Computed values

Crystal; Space group; System; Functional; Remark; Result; observed
GeSiO4; P21; +1% biaxial strain in the (001) plane; DFT-LDA; -; atomic volume 14 A^3/atom; -
rhombohedral Y₂Cr₅Mn; R3m, no. 160; -; DFT (PBE); -; net magnetization 0.0 μB/atom; -
trigonal Ho₂O₂S; P3̄m1, no. 164; -; DFT (PBEsol); -; atomic volume 16 A^3/atom; -
monoclinic PbGe₃Si₂N₈; Pm, no. 6; uniaxially strained by -3.6% along [010], zero transverse strain; PW91; doubtful; reciprocal of the direction-averaged inverse hole effective mass 1.835 m₀; -
rhombohedral AlIn₂GaO₆; R3, no. 146; -; DFT-LDA; -; E_form -2.4 eV atom⁻¹; -
hexagonal WMo₃S₈; P6̄m2, no. 187; under biaxial strain of -1.6% in the (0001) plane; HSE06@PBE; -; calculated direct band gap 2.296 eV; -
rhombohedral Ag₄STe; R3̄m, no. 166; -; LDA+SOC; doubtful: it includes the strain energy of another functional's geometry; E_form 0.1 eV atom⁻¹; -
monoclinic Ta₃Nb₃Br₁₆; Cm, no. 8; under biaxial strain of -0.5% in the (001) plane; rSCAN; doubtful: the gap is so narrow that the bands may be crossed or inverted; calculated direct band gap 0.075 eV; -
cubic V₆Ni₁₆As₇; Fm3̄m, no. 225; -; DFT (PBE); -; lattice constant a 11.29 Å; -
cubic ZrZn₃; Pm3̄m, no. 221; -; DFT (PBE); -; E_form -0.3 eV atom⁻¹; -
monoclinic Ag₆STeI₂; C2, no. 5; -; DFT (PBE); -; "lattice constant a 7.143 Å; unit-cell edge length b 7.372 Å; c-axis lattice parameter 10.21 Å; D_calc 6.553 g/cm^3; average nearest-neighbor distance 2.688 Å; β (conventional cell) 91.42 deg"; -
GeS; -; 2D sheet, with the lattice vectors of GeSe; DFT (PBE); -; calculated energy band gap 1.7 eV; -
rhombohedral Ti₃AlN₄; R3̄m, no. 166; -; r²SCAN+rVV10; -; atomic volume 9 A^3/atom; -
perovskite KNiF₃; -; under biaxial strain of +0.75% in the (001) plane; DFT (PBE); "not the ground state; without LO-TO splitting"; highest optical phonon frequency at Γ 382 cm⁻¹; unstrained KNiF3 (cubic perovskite, Pm-3m): highest zone-centre phonon 458 cm⁻¹ (highest of three infrared-active f1u modes, infrared absorption)
monoclinic Mo₂CoS₄; C2/m, no. 12; under biaxial strain of -0.75% in the (010) plane; DFT (PBE); -; atomic volume 15 A^3/atom; unstrained Mo2CoS4 (C2/m): volume 15.82 Å³/atom (diffraction)
WPI; -; 2D sheet, +3% in-plane biaxial strain; DFT (r2SCAN); doubtful; work function φ 3.4 eV; -
PtRh2Ni3Al6; Pmm2; -; SevenNet-0 (machine-learned potential); doubtful: it relaxed to a cell whose proportions differ from the given one's by over 8%; lowest optical-branch frequency at the BZ center (negative for an imaginary mode) 72.05 cm⁻¹; -
tetragonal LiAlO₂; P4₁2₁2, no. 92; under biaxial strain of +1% in the (001) plane; DFT (PBE); -; reciprocal of the direction-averaged inverse hole effective mass 2.529 m₀; -
Mo; Im-3m; -; DFT-LDA; -; atomic volume 15 A^3/atom; volume 15.59 Å³/atom (diffraction)
YScAl2N4; C2; -; DFT (PBEsol); -; "reciprocal of the direction-averaged inverse hole effective mass 0.410 m₀; ΔE relative to the Pmm2 ordered structure (46% unlike pairs) 13.61 meV atom⁻¹"; -
orthorhombic PbCdO₂; Pmma, no. 51; -; PBE+D3(BJ); -; calculated energy band gap 0.0 eV; -
SrPbTi2O6; Pmn21; -; DFT (PBE); -; calculated energy band gap 2.0 eV; Pb0.5Sr0.5TiO3 (alloy): optical gap 3.55 eV (film)
GeSi2; Cm; -0.8% uniaxial strain along [010]; DFT (PBE); -; "lattice constant a 10.93 Å; unit-cell edge length b 3.897 Å; c-axis lattice parameter 13.03 Å; D_calc 3.082 g/cm^3; average nearest-neighbor distance 2.377 Å; shortest center-to-vertex distance in the Ge coordination polyhedron 2.403 Å"; -
tetragonal RuNiAl₄; I4/mmm, no. 139; -; DFT (PBE); -; average DOS within approximately ±0.2 eV of the Fermi level 0.452 states/eV per atom; -
Sc2LuAlO6; R3; -; SevenNet-l3i5 (machine-learned potential); -; lowest optical-branch frequency at the BZ center (negative for an imaginary mode) 150.0 cm⁻¹; -
SnSiO4; Cmmm; -; DFT (PBE); -; electron effective mass 0.26 m₀; -
MgCdO2; P4/mmm; -; DFT (PBEsol); -; "elastic stiffness coefficient c33 241.1 GPa; elastic stiffness coefficient c44 72.56 GPa; polycrystalline Poisson's ratio ν (Hill average) 0.298; polycrystalline longitudinal elastic wave velocity vl 6.365 km/s; transverse wave speed cT in a polycrystalline solid 3.417 km/s; elastic Debye temperature θD 502.0 K"; -
cubic double perovskite Ba₂CaMoO₆; -; ε_biax = +3% in the (001) plane, all other strains zero; DFT (PBE); -; "average nearest-neighbor distance 2.203 Å; shortest center-to-vertex distance in the Ba coordination polyhedron 3.042 Å; maximum distance from Ba to its first-shell neighbors 3.085 Å"; -
rhombohedral Zr₂MnCoSe₂; R3m, no. 160; under biaxial strain of -2% in the (0001) plane; DFT-LDA; doubtful; average DOS within approximately ±0.2 eV of the Fermi level 0.061 states/eV per atom; -
tetragonal CdZn₃S₂Te₂; P4̄m2, no. 115; under biaxial strain of +1.6% in the (001) plane; DFT-LDA; -; electron effective mass 0.07 m₀; -
Hf₂CSn MAX phase; -; -; DFT (PBE); -; average DOS within approximately ±0.2 eV of the Fermi level 0.382 states/eV per atom; -
trigonal GeSi₃C₃Sn; P3m1, no. 156; -; DFT-LDA; doubtful: it includes the strain energy of another functional's geometry; E_form 0.0 eV atom⁻¹; -